First-principles data

Within r2SCAN+rVV10, BaB2S4 [Cc] is found to have a volume of 21.0 Å³ per atom. Experimentally, BaB2S4 (Cc) has a volume of 20.99 Å³/atom (diffraction).
Within HSE, chalcopyrite zinc tin diphosphide is found to have a net spin moment of 0.00 μ_B/atom.
Within r²SCAN, Li11TiSb5 [Cm] is found to have a total (electronic + ionic) dielectric constant of 17.1.
famatinite-type In0.25Ga0.75P was studied in ensemble Monte Carlo (on r2SCAN's valleys corrected by HSE06), where its electron velocity roll-off from the peak field Ep to 2E_p equals 8 %, its electron vd,max equals 0.94 10⁷ cm/s, its field strength at which the electron drift velocity rises to 90% of its maximum equals 48 kV/cm, its MC-simulated electron mobility μn along the applied field equals 750 cm²/Vs, its ensemble-averaged electron energy at a field strength of 100 kV/cm equals 0.209 eV and its average electron velocity over the first 50 nm at 100 kV/cm equals 1.15 10⁷ cm/s.
Within r²SCAN, CaZnSi [P6_3/mmc] is found to have a volume of 21.0 Å³ per atom.
MgNiP4O12 [C2/c] was studied in r2SCAN+U, where its modulus of elasticity in shear equals 47 GPa and its elastic modulus (E) equals 115 GPa.
Within r2SCAN, with independent particles, Ho2Ir2Al [Immm] is found to have an extinction coefficient κ of the film at a wavelength of 193 nm of 1.90 and an index of refraction of the film at 193 nm of 1.67.
Within an optimally tuned hybrid (PBE-based), Mg2Al2Te2Se3 [P-3m1] is found to have a tuned short-range Fock exchange fraction α of 36.6 % and a spatial spread of the Wannier orbital on which the hybrid functional is tuned of 2.51 Å².